Nb₃WO₈ (niobium tungsten oxide) [Cmmm, orthorhombic] / PET-OMat-S (machine-learned potential) / shear modulus (Hill average) 91.28 GPa / Young's modulus (Hill average) 240.2 GPa / Poisson's ratio (Hill average) 0.316 / longitudinal speed of sound in a polycrystal 7.169 km/s / transverse speed of sound in a polycrystal 3.719 km/s / elastic Debye temperature 535.6 K
zirconium oxide [Pbcn, orthorhombic] / PET-OMat-S (machine-learned potential) / volume 12.7 Å³/atom [measured: ZrO2 (P21/c): volume 11.74 Å³/atom (diffraction)]
carbon, two-dimensional structure, +3% uniaxial strain along a shortest lattice vector, other dimensions held / LCBOP (force field) (remark: without LO-TO splitting) / highest zone-center phonon 1482 cm-1
dinickel germanide [P6₃/mmc, hexagonal], on the lattice of Pd2Ge / DFT-PBEsol / mean distance to the nearest neighbour 2.569 Å / mean distance from the Ni site to its first shell of neighbours 2.777 Å
NaY₂CuS₄ (sodium yttrium copper sulfide) [Cmcm, orthorhombic], +1.5% uniaxial strain along [001], other dimensions held / DFT-PBEsol / mean distance to the nearest neighbour 2.539 Å / shortest distance from Y to its first shell of neighbours 2.687 Å / longest distance from Y to its first shell of neighbours 2.770 Å
MnAuP (manganese gold phosphide) [P-62m, hexagonal] / MACE-MPA-0 (machine-learned potential) (remark: without LO-TO splitting) / highest zone-center phonon 239 cm-1
NaTa₃O₈ (sodium tantalum oxide) [Pmmn, orthorhombic], +1.2% uniaxial strain along [010] / DFT-PBEsol / electron effective mass 1.03 m_e
Sc₅Ge₃ (scandium germanide) [P6₃/mcm, hexagonal] / DFT-PBE / calculated band gap 0.00 eV
HfTaNbN₃ (hafnium tantalum niobium nitride) [P2₁/m, monoclinic] / WC / density of states within about 0.4 eV of the Fermi level 0.294 states/eV per atom
rubidium aluminate [Fd-3m, cubic], on the lattice of CsAlO2 / HSE06@PBE / calculated band gap 4.96 eV
Ru-Cu-Al compound Ru₅CuAl₆ [Cmmm, orthorhombic] / DFT-PBEsol / density of states within about 0.4 eV of the Fermi level 0.496 states/eV per atom
MnI2 [C2/m], +1.6% uniaxial strain along [010] / DFT-PBE / largest spin moment on one atom 4.227 μB [measured: unstrained MnI2 (trigonal, P-3m1): ordered moment 4.6 μB (for Mn, 1.3 K)]
Ta₃WC₂N₂ [Cm, monoclinic], +2.4% biaxial strain in the (100) plane / DFT-PBE / volume 11.5 Å³/atom
LuAg [Pm-3m] / MACE-MPA-0 (machine-learned potential) / bulk modulus 76 GPa
ordered W₀.₇₅Mo₀.₂₅S₃ [P4/mmm, tetragonal] / LAK (remark: doubtful) / density of states within about 0.4 eV of the Fermi level 0.555 states/eV per atom
Ta-Re compound TaRe [Cmmm, orthorhombic] / DFT-PBEsol / density of states within about 0.2 eV of the Fermi level 0.512 states/eV per atom / mean Fermi velocity 6.967 10⁵ m/s
Pb₄SnSe₅ (lead tin selenide) [I4/mmm, tetragonal] / DFT-PBE / volume 29.9 Å³/atom
MoSTe, two-dimensional structure, -1.5% biaxial strain in its plane / DFT-PBEsol (remark: doubtful) / electron affinity 3.34 eV
CaZn₃S₄ (calcium zinc sulfide) [P3m1, trigonal] / DFT-PBEsol / hole mass (harmonic mean over directions) 0.634 m_e
Ta₂NbN₃ (tantalum niobium nitride) [P-62m, hexagonal], +3% uniaxial strain along [0001], other dimensions held / DFT-PBEsol / density of states within about 0.4 eV of the Fermi level 0.121 states/eV per atom / energy relative to the unstrained cell 19.87 meV/atom / uniaxial stress, positive in tension 18.38 GPa
NaAs (sodium arsenide) [P2₁2₁2₁, orthorhombic], at 3 GPa / TPSS / hole mass (harmonic mean over directions) 0.642 m_e
ordered SnS₁.₅Se₀.₅ [P2₁/m, monoclinic] / r2SCAN+rVV10 (remark: doubtful: it includes the strain energy of another functional's geometry) / formation energy -0.55 eV/atom
La₂ScAlO₆ (lanthanum scandium aluminum oxide) [P4/mmm, tetragonal], at 10 GPa / PET-OMAD-S (machine-learned potential) / volume 11.5 Å³/atom
WMoS₂Se₂ [P-6m2, hexagonal], +3% biaxial strain in the (0001) plane / GW (G₀W₀@PBE) (remark: doubtful: the step to a band edge, which was taken from another method's bands, may not hold here) / calculated band gap 0.59 eV [measured: WMoS2Se2 (alloy, P63/mmc): optical gap 1.74 eV (nanostructure, UV-Vis absorbance)]